Calculated properties

Within PET-OMat-S (machine-learned potential), Ba4Zn2Bi3Sb [Cm] is found to have a modulus of rigidity (Hill average) of 14.47 GPa, a Young's modulus E in the Hill approximation of 36.99 GPa, a maximum zone-centre vibrational frequency of the computational cell of 128.8 cm^-1, a mixing energy relative to Ba2ZnBi2 and Ba2ZnSb2 in the Cmc21 structure of -0.426 meV/atom, a Hill-averaged Poisson ratio of 0.278 and a v_L (polycrystal) of 2.783 km/s.

Within PBEsol, the (010) surface of Be2CdSe3 [Fdd2] (17.4 Å film) is found to have an electron affinity (EA) of 3.36 eV.

Sn substituting for Al in AlB2 [P6/mmm] (1 in 8) was studied in PBEsol, where its average DOS within approximately ±0.4 eV of the Fermi level equals 0.145 states/eV per atom.

Within PBEsol, the (001) surface of Nb4O5 [P42/nmc] (7.2 Å film) is found to have an average DOS within approximately ±0.2 eV of the Fermi level of 0.279 states/eV per atom.

Within HISS+SOC, monoclinic Cd2MgSTe2(010) [Cm] (t_film = 4.4 Å) is found to have a calculated minimum direct band gap of 3.481 eV.

Within AM05, a Ge-for-Ta substitution in trigonal Ba3O9SrTa2 [P-3m1] (1 in every 4 substituted) is found to have a calculated largest eigenvalue gap in the neighborhood of the Fermi level of 3.325 eV and a calculated energy of the lowest unoccupied state relative to the highest occupied state of 0.000 eV.

A neutral Rb vacancy defect in monoclinic F4O2OsRb2 [C2/m] (supercell size: 36 atoms) was studied in r2SCAN0, where its calculated energy of the lowest unoccupied state relative to the highest occupied state equals 0.244 eV, its total magnetization of the cell equals 1 μB and its max. atomic spin moment m_s equals 0.236 μB.

Within PET-OMat-S+D3(BJ) (machine-learned potential), rhombohedral CoCr2GaO6 [R3] is found to have an elastic constant C44 of 119.5 GPa and a Hill-averaged Poisson ratio of 0.278.

Within r2SCAN, monoclinic Hf11N16Ti [Pm] is found to have an electron band mass of 0.61 m_e.

The (100) surface of MgY2Ga2 [P4/mbm] (11.0 Å film) was studied in HSE06, where its average DOS within approximately ±0.2 eV of the Fermi level equals 0.552 states/eV per atom.

triclinic Cu2LaNi(001) [P-1] (t_film = 12.0 Å) was studied in HSE06, where its electron work function equals 3.71 eV.

Within HSE06, a Pd-for-Ag substitution in tetragonal AgInY4 [P4/mmm] (1 in every 4 substituted) is found to have a substitution energy E_sub of -1.30 eV.

An Al-for-In substitution (site 2 of 2) in tetragonal In3Mg12Rh [P4/mmm] (16.7% Al-doped) was studied in mTASK, where its average DOS within approximately ±0.4 eV of the Fermi level equals 0.347 states/eV per atom.

Within HISS, the (110) surface of CuZnBi [F-43m] (8.7 Å film) is found to have a calculated bandgap of 0.00 eV.

Within r2SCAN, a neutral As vacancy defect (site 2 of 2) in monoclinic AsCl2Hg2 [C2/m] (supercell size: 40 atoms) (remark: doubtful: the moment doesn't fit the electron count, so bands are partly filled on this k-mesh) is found to have a total magnetization of the cell of 0.869 μB and a max. atomic spin moment m_s of 0.077 μB.

orthorhombic Mo3Ni4Ru6Ta3 [Fmm2] was studied in HSE06, where its calculated bandgap equals 0.00 eV.

Within HSE06, a (001)-oriented slab of Au2Cu2PdZn2 (ca. 12 Å thick, in the ordered crystal's own setting, outermost Au sites occupied by Ag) is found to have a calculated bandgap of 0.00 eV.

When bulk InNi3 (P63/mmc) is measured, the band gap is 0 eV (a metal, no gap). D019 InNi3(0001) (t_film = 4.2 Å) was studied in PBEsol, where its calculated bandgap equals 0.00 eV.

Within r2SCAN, orthorhombic BeC4Mg3N8 [I222] is found to have a volume of 12.6 Å³ per atom.

Within MS0, monoclinic Al5As3Sb2(010) [Cm] (t_film = 8.3 Å) is found to have a VBM depth below vacuum of 5.41 eV.

tetragonal AlInS2(100) [I4/mcm] (t_film = 7.8 Å) was studied in HSE06, where its electron affinity (EA) equals 4.85 eV.

An Al-for-Mg substitution in cubic IrMgRuTa [F-43m] (1 in every 8 substituted) was studied in PBEsol (remark: doubtful), where its substitution energy E_sub equals -0.81 eV.

Within r2SCAN, Fe substituting for Mn in MnS [I-4m2] (1 in 16) is found to have a cell length a of 3.941 Å, a c of 5.444 Å, a mean dopant-site bond length (CN = 4) of 2.338 Å and a relative change in volume per atom of -0.693 %.

A Si-for-Nb substitution in L12 NbRu3 (25% Si-doped) was studied in r2SCAN, where its cell length a equals 3.847 Å, its mean dopant-site bond length (CN = 12) equals 2.658 Å and its relative change in volume per atom equals -1.947 %.